First-principles data

At the MS2 level, 2H-Ge shows a volume of 23.0 Å³/atom. Measurements on Ge (Fd-3m) find a volume of 22.64 Å³/atom (298 K, diffraction).
At the N12 level, rhombohedral Al2NP (R3m) shows a volume of 14.3 Å³/atom.